As measured, SrHfO3 (Pnma) has a band gap of 6.1 eV (film, spectroscopic ellipsometry).
Q: What does DD-r²SCANH+SOC give for SrHfO3 (Cmcm) (+3% (001) biaxial strain, out-of-plane dimension fixed)?
A: The calculated direct band gap is 5.868 eV.

Q: What does hybrid DFT (HSE06) give for Ba2MgF6 (I4/mmm) (+0.75% biaxial strain in the (001) plane)?
A: The calculated direct band gap is 9.119 eV.

Q: What does DD-RSH-CAM give for CaSnF6 (P312) (external pressure of 16 GPa)?
A: The calculated direct band gap is 12.51 eV.

In the lab, ZnMoO4 (P2/c) at ambient pressure shows a band gap of 3.17 eV (powder, diffuse reflectance).
Q: What does hybrid DFT (HSE06) give for ZnMoO4 (I41/a) (external pressure of 8 GPa)?
A: The calculated direct band gap is 3.247 eV.

Task: estimate the optB86b-vdW+U result for CsMg2GaSe4 (I-42m).
Answer: calculated direct band gap 1.212 eV

Q: What does hybrid DFT (HSE06) give for Ba2ZnH6 (P-3m1) (-1.2% biaxial strain in the (0001) plane)?
A: The calculated direct band gap is 2.775 eV.

Task: estimate the hybrid DFT (HSE06) result for SiSn (P-6m2).
Answer: calculated direct band gap 0.714 eV

Q: What does DFT (PBEsol) give for AlBAs2 (P-4m2) (+1% biaxial strain in the (001) plane, other dimensions held)?
A: The calculated direct band gap is 0.601 eV.

Q: What does hybrid DFT (HSE06) give for Li4HgP2 (R-3m)?
A: The calculated direct band gap is 2.164 eV.

Task: estimate the SCAN+rVV10 result for ZrTi2Pt3Si3 (P3m1) (biaxially strained by +2% in the (0001) plane).
Answer: calculated direct band gap 1.611 eV

Task: estimate the PBEsol0 result for β-MoSi2 (P6222) (+3.6% shear strain between [1-100] and [0001]).
Answer: calculated direct band gap 1.782 eV

Q: What does hybrid DFT (HSE06) give for NaS (C2/m)?
A: The calculated direct band gap is 2.552 eV.

In experiments on SiO2 (P42/mnm), the optical gap is 8.75 eV (single crystal, 290 K, optical absorption threshold).
Q: What does HISS give for SiO2 (P1)?
A: The calculated direct band gap is 8.588 eV.

Experimentally, Lu2Si2O7 (C2/m) has an optical gap of 7.15 eV (10 K, exciton peak in synchrotron VUV luminescence excitation).
Q: What does r²SCAN+SOC give for Lu2Si2O7 (C2/m)?
A: The calculated direct band gap is 5.229 eV.

Task: estimate the HSEsol result for ZnHfN2 (I-42d) (biaxially strained by +0.8% in the (001) plane).
Answer: calculated direct band gap 3.789 eV

Q: What does SCAN0 give for CaMg2Bi2 (P-3m1)?
A: The calculated direct band gap is 1.731 eV.

As measured, SnI2 (layered 2H-PbI2 type (1T) monolayer, P-3m1) has a band gap of 2.94 eV (monolayer, film, scanning tunnelling spectroscopy).
Q: What does TASK give for SnI2 (P3m1) (+1.12% shear deformation between [0001] and [1-100])?
A: The calculated direct band gap is 2.813 eV.

Task: estimate the DFT (r2SCAN) result for Mg4STe3 (R3m).
Answer: calculated direct band gap 2.426 eV

Q: What does DFT (PBEsol) give for WMoO6 (R3m) (uniaxially strained by -1% along [0001])?
A: The calculated direct band gap is 1.821 eV.

Q: What does DFT (r2SCAN) give for Al3B2N5 (R3m)?
A: The calculated direct band gap is 4.599 eV.

Task: estimate the TASK result for ScYS3 (R3c).
Answer: calculated direct band gap 3.094 eV

Task: estimate the hybrid DFT (HSE06) result for K3F2Cl (P-3m1).
Answer: calculated direct band gap 6.178 eV

Q: What does RS-DDH give for LaScTa2O8 (C2) (-3% (100) biaxial strain, out-of-plane dimension fixed)?
A: The calculated direct band gap is 5.915 eV.

Q: What does MN12-SX give for CsRbAgSb (Ama2) (-1.5% biaxial strain in the (001) plane)?
A: The calculated direct band gap is 1.376 eV.